orthorhombic Ni5AuZn6 in Pmmm, cobalt at the nickel position (next to 4 Ni and 8 Zn), 1 in every 10 substituted
functional: DFT-PBEsol
length of lattice vector a: 3.336 Å
cell length b: 5.386 Å
c: 8.082 Å
average of the 12 shortest interatomic distances from the doping site: 2.547 Å
volumetric strain based on volume per atom: -0.126 %

B20 MnSi in P213
functional: DFT-PBE
length of lattice vector a: 4.518 Å
crystallographic density D_x: 5.981 g/cc
avg. NN distance r_NN: 2.279 Å
minimum distance between any two atoms: 2.279 Å
experiment: a = 4.6 Å (cubic B20), density 5.9 g/cm³ (cubic)

HfTiS2Se2 in Pm
functional: PBE+D3(BJ)
length of lattice vector a: 5.818 Å
cell length b: 3.549 Å
c: 6.145 Å
crystallographic density D_x: 5.868 g/cc
avg. NN distance r_NN: 2.494 Å
angle β between the conventional lattice vectors a and c: 90.07 degrees

Fe2CoPt in Pmm2, Ni substituting for Pt (next to 3 Co, 8 Fe and 3 Pt), 1 in 6
functional: DFT-PBE
length of lattice vector a: 2.780 Å
cell length b: 5.652 Å
c: 9.587 Å
average of the 14 shortest interatomic distances from the doping site: 2.709 Å
volumetric strain based on volume per atom: -1.537 %

trigonal TiSn2Se6 in P-3m1, indium at the tin position, 25% In doping
functional: r2SCAN+D3(BJ)
length of lattice vector a: 3.734 Å
c: 18.40 Å
average of the 6 shortest interatomic distances from the doping site: 2.721 Å
volumetric strain based on volume per atom: -0.968 %

paraelectric LiNbO3 in R-3c
functional: DFT-PBE
length of lattice vector a: 5.222 Å
c: 13.78 Å
crystallographic density D_x: 4.525 g/cc
avg. NN distance r_NN: 1.989 Å
Nb–neighbour distance averaged over the 6 closest atoms: 1.995 Å
experiment: a = 5.138, c = 13.499 Å (diffraction); LiNbO3 (R3c): density 4.64 g/cm³ (298 K)

trigonal ordered Ga0.625Al0.375N in P3m1
functional: DFT-PBEsol
length of lattice vector a: 3.155 Å
c: 20.46 Å

trigonal TaPbPCl in P3m1
functional: PBE+D3(BJ)
length of lattice vector a: 3.310 Å
c: 9.506 Å
crystallographic density D_x: 8.370 g/cc
avg. NN distance r_NN: 2.540 Å
average interlayer spacing: 9.506 Å

orthorhombic InI in Cmcm
functional: rev-vdW-DF2
length of lattice vector a: 4.786 Å
cell length b: 12.79 Å
c: 4.840 Å
crystallographic density D_x: 5.420 g/cc
avg. NN distance r_NN: 3.253 Å
average interlayer spacing: 6.395 Å
experiment: a = 4.763, b = 12.781, c = 4.909 Å (diffraction, on the paper's own axes), density 5.32 g/cm³

monoclinic ordered BiBr0.5I2.5 in Cm
functional: PBE+D3(BJ)
length of lattice vector a: 7.503 Å
cell length b: 12.84 Å
c: 6.871 Å
crystallographic density D_x: 5.681 g/cc
avg. NN distance r_NN: 3.022 Å
angle β between the conventional lattice vectors a and c: 90.53 degrees

FeB-type TiSi in Pnma, bismuth at the silicon position, 12.5% Bi doping
functional: DFT (LDA)
length of lattice vector a: 6.514 Å
cell length b: 3.697 Å
c: 5.002 Å
average of the 9 shortest interatomic distances from the doping site: 2.736 Å
volumetric strain based on volume per atom: 5.981 %

cubic K3BiO3 in P213, cadmium at the bismuth position, 1 in every 4 substituted
functional: DFT-PBEsol
length of lattice vector a: 8.333 Å
average of the 3 shortest interatomic distances from the doping site: 2.081 Å
volumetric strain based on volume per atom: -0.788 %

rhombohedral Li2ZrWO6 in R3, nitrogen at the oxygen position (site 1 of 2), 16.7% N doping
functional: DFT-PBE
length of lattice vector a: 5.251 Å
c: 14.12 Å
average of the 4 shortest interatomic distances from the doping site: 2.229 Å
volumetric strain based on volume per atom: 1.999 %

tetragonal SrPd2Ge2 in I4/mmm
functional: DFT-r2SCAN
length of lattice vector a: 4.402 Å
c: 10.28 Å
crystallographic density D_x: 7.432 g/cc
avg. NN distance r_NN: 2.697 Å
minimum distance between any two atoms: 2.525 Å
experiment: a = 4.42, c = 10.104 Å (ThCr2Si2 type, X-ray powder diffraction)

zincblende ZnO
functional: DFT-PBEsol
length of lattice vector a: 4.559 Å
experiment: a = 4.47 Å (zinc-blende)

monoclinic Na2ScCPO7 in P21/m, arsenic at the phosphorus position, 1 in every 4 substituted
functional: DFT-PBE
length of lattice vector a: 5.420 Å
cell length b: 6.796 Å
c: 9.183 Å
average of the 4 shortest interatomic distances from the doping site: 1.724 Å
volumetric strain based on volume per atom: 1.773 %

cubic MgZrRuGa in F-43m, scandium at the zirconium position, 1 in every 8 substituted
functional: DFT-PBEsol
length of lattice vector a: 6.424 Å
average of the 8 shortest interatomic distances from the doping site: 2.783 Å
volumetric strain based on volume per atom: -0.154 %

orthorhombic Hf3Zr2Sn in Pmm2, sodium at the zirconium position (site 3 of 3), 1 in every 8 substituted
functional: DFT-PBEsol
length of lattice vector a: 3.164 Å
cell length b: 15.21 Å
c: 5.402 Å
average of the 12 shortest interatomic distances from the doping site: 3.143 Å
volumetric strain based on volume per atom: -0.032 %

MoAlB MAB phase in Cmcm, carbon at the boron position, 1 in every 10 substituted
functional: DFT-r2SCAN
length of lattice vector a: 3.208 Å
cell length b: 13.98 Å
c: 3.079 Å
average of the 2 shortest interatomic distances from the doping site: 1.751 Å
volumetric strain based on volume per atom: -0.404 %

monoclinic BiInSe3 in C2/m
functional: PBE+D3(BJ)
length of lattice vector a: 18.82 Å
cell length b: 4.043 Å
c: 7.049 Å
crystallographic density D_x: 7.001 g/cc
avg. NN distance r_NN: 2.773 Å
angle β between the conventional lattice vectors a and c: 97.24 degrees

monoclinic ordered Mg0.4Zn0.6O in Cm, iron at the zinc position (site 2 of 3), 1 in every 9 substituted
functional: DFT-PBE
length of lattice vector a: 10.80 Å
cell length b: 3.269 Å
c: 8.001 Å
average of the 4 shortest interatomic distances from the doping site: 1.995 Å
volumetric strain based on volume per atom: 0.315 %

rhombohedral ordered NaTa0.5Nb0.5O3 in R3
functional: DFT-PBEsol
length of lattice vector a: 5.334 Å
c: 15.65 Å

monoclinic ordered In0.75Ga0.25Se in Pm
functional: PBE+D3(BJ)
length of lattice vector a: 6.868 Å
cell length b: 3.957 Å
c: 16.42 Å
crystallographic density D_x: 5.434 g/cc
avg. NN distance r_NN: 2.587 Å
angle β between the conventional lattice vectors a and c: 90.08 degrees

NbMoSe2Te2 in P-6m2, Ta substituting for Mo, 1 in 4
functional: rev-vdW-DF2
length of lattice vector a: 3.505 Å
c: 13.30 Å
average of the 6 shortest interatomic distances from the doping site: 2.775 Å
volumetric strain based on volume per atom: 1.068 %